Within DFT (r2SCAN), MgAlSiN3 (P21) is found to have an electronic part of the relative permittivity at the r²SCAN level of 4.12.

Within an optimally tuned hybrid with spin-orbit coupling, CsRb2OCl (I4/mcm) is found to have a computed energy band gap of 2.84 eV.

LuRu (Pm-3m) was studied in DFT (PBE), where its V/N equals 18.6 Å^3/atom. Experiment gives it a volume of 18.45 Å³/atom (diffraction).

CoFeF₆ (P-1) was studied in r²SCAN linear response, Monte Carlo, where its linear-response Curie temperature TC equals 464 K.

Within DFT (PBE), BaCuF₄ (Cmc2₁) is found to have a mass per unit volume of 5.02 g/cm3, an E_compound − E_competing phases of 25 meV atom⁻¹, an E_coh of 4.38 eV/atom and a DOS at EF of 0.30 per eV per atom.

Within DFT (PBE), c-lithium titanium disulfide is found to have a bulk modulus of 59 GPa.

Within DFT (r2SCAN), RbNa₂NiO₂ (I4/mmm) is found to have a V/N of 16.8 Å^3/atom.

LiOH·H₂O (Pm) was studied in r²SCAN+rVV10, where its V/N equals 7.4 Å^3/atom. When LiH3O2 (C2/m) is measured, the volume is 7.59 Å³/atom (diffraction).

Sc₂Ni₃B₆ (Cmmm) was studied in DFT (PBE), where its mass per unit volume equals 5.14 g/cm3, its E_compound − E_competing phases equals 16 meV atom⁻¹, its E_coh equals 6.03 eV/atom and its DOS at EF equals 0.43 per eV per atom.

Li₂MnCrO₄ (C2/c) was studied in r²SCAN+U, where its V/N equals 8.9 Å^3/atom.

AgBrF5 (P4/m) was studied in r²SCAN+rVV10, where its computed energy band gap equals 0.36 eV.

Within DFT (r2SCAN), Cs₂RbAg₃ (P-3m1) is found to have a V/N of 52.2 Å^3/atom.

Within r²SCAN+U+rVV10, rhodochrosite (MnCO3) (R-3c) is found to have a net magnetic moment μ of 0.00 Bohr magnetons per atom.

Within DFT (r2SCAN), LiMnTe2 (P312) is found to have a formation enthalpy of -0.69 eV/atom.

Ba3Tm2S6 (I4/mmm) was studied in hybrid DFT (HSE06), where its V/N equals 29.6 Å^3/atom.

Within DFT (r2SCAN), BaThAt₆ (R-3) is found to have a net magnetic moment μ of 0.00 Bohr magnetons per atom.

PdAlO₂ (R-3m) was studied in DFT (r2SCAN), where its shear modulus G equals 103 GPa and its E equals 265 GPa.

Within DFT (r2SCAN), nickel(II) hydroxide (Ni(OH)₂) (Pmn2₁) is found to have a computed Eg^dir of 2.57 eV. In the lab, Ni(OH)2 (P-3m1) shows an optical gap of 3.7 eV (approximate, p-type, discharged electrode material, optical absorption).

Within DFT (PBE), La₂MgCrO₆ (P2₁/c) is found to have a net magnetic moment μ of 0.20 Bohr magnetons per atom.

Sr₂MnWO₆ (I4/m) was studied in r²SCAN+U, where its formation enthalpy equals -2.78 eV/atom.

Within DFT (r2SCAN), FeNiAs₂ (Pmn2₁) is found to have a mass per unit volume of 7.77 g/cm3, an E_compound − E_competing phases of 39 meV atom⁻¹, an E_coh of 3.94 eV/atom and a DOS at EF of 0.31 per eV per atom.

yttrium nickelate (YNiO₃) (Pnma) was studied in DFT (PBE), where its mass per unit volume equals 6.03 g/cm3, its E_compound − E_competing phases equals 4 meV atom⁻¹ and its E_coh equals 5.85 eV/atom.

Within hybrid DFT (HSE06), Ag₂PdO₂ (Immm) is found to have a computed Eg^dir of 2.23 eV and a mass per unit volume of 8.42 g/cm3.

CrThN2H (P42/mnm) was studied in r²SCAN+rVV10, where its formation enthalpy equals -1.15 eV/atom.